DFT results

| crystal | space group | experiment | method | atomic volume [Å³ per atom] |
|---|---|---|---|---|
| intermetallic Ca2CuAu4Ga3 | P-4m2 | - | r2SCAN meta-GGA | 20.0 |
| MnRu4Al3 | Pmmm | - | r2SCAN meta-GGA | 13.3 |
| intermetallic Ca5MgCu | P4/mmm | - | r2SCAN meta-GGA | 33.5 |
| intermetallic Sr2YZn6 | P6/mmm | - | r2SCAN meta-GGA | 23.0 |
| calcium silver phosphide (CaAg2P2) | I4/mmm | - | r2SCAN meta-GGA | 19.1 |
| hafnium vanadium selenide (HfVSe4) | C2/m | - | r2SCAN+rVV10 | 23.5 |
| terbium iron silicide (TbFeSi) | P4/nmm | - | r2SCAN meta-GGA | 18.2 |
| sodium copper chloride (NaCuCl2) | Pnma | - | r2SCAN meta-GGA | 22.8 |
| Rb4HfO4 | P-1 | - | r2SCAN meta-GGA | 22.8 |
| intermetallic Ca3Mg2Ga | Cmmm | - | r2SCAN meta-GGA | 28.5 |
| intermetallic ZrPtSn | P6_3mc | - | r2SCAN meta-GGA | 20.6 |
| manganese chromium oxide (MnCrO4) | Cmcm | volume = 12.84 Å³/atom (298 K, diffraction) | r2SCAN+U | 12.7 |
| rhodium telluride (Rh3Te2) | Ibam | Rh3Te2 (Cmcm): volume = 17.70 Å³/atom (diffraction) | r2SCAN meta-GGA | 18.3 |
| barium gold gallium germanide (BaAuGa2Ge) | I-4m2 | - | r2SCAN meta-GGA | 22.8 |
| platinum zirconium silicide (Pt2ZrSi) | Cmcm | - | r2SCAN meta-GGA | 16.1 |
| intermetallic Y12Cu5Sn | Immm | - | r2SCAN meta-GGA | 26.0 |
| Na3HF2 | Immm | - | r2SCAN meta-GGA | 12.6 |
| NaGeSbO5 | Pna21 | volume = 14.04 Å³/atom (diffraction) | r2SCAN meta-GGA | 14.1 |
| intermetallic Ti4Nb4Pt | Fmmm | - | r2SCAN meta-GGA | 17.2 |
| Ca4CuZn | P4/mmm | - | r2SCAN meta-GGA | 29.4 |
| C17H13AgClN3S | P-1 | - | r2SCAN+rVV10 | 10.5 |
| intermetallic YScPt2 | Amm2 | - | r2SCAN meta-GGA | 20.4 |
| Li2HfSe3 | C2/m | - | r2SCAN meta-GGA | 20.5 |
| Sr2IO5 | C2 | - | r2SCAN meta-GGA | 18.4 |
| Y2Ru2Ge2C | C2/m | - | r2SCAN meta-GGA | 17.5 |
| Ba2H3F | Pmc2_1 | - | r2SCAN meta-GGA | 17.9 |
| intermetallic Ti4TaPd3 | Pmmm | - | r2SCAN meta-GGA | 16.0 |
| MgMoNi6 | P4/mmm | - | r2SCAN meta-GGA | 11.6 |
| Li3Mg(CO3)(PO4) | P2_1 | - | r2SCAN meta-GGA | 10.1 |
| potassium silver strontium chloride (K2Ag2SrCl6) | C2/m | - | r2SCAN+rVV10 | 29.2 |
| intermetallic Mn3Ni9Ga3Al | Pm-3m | - | r2SCAN meta-GGA | 11.8 |
| YCu2Sb2O4Se2 | I4/mmm | - | r2SCAN+rVV10 | 15.7 |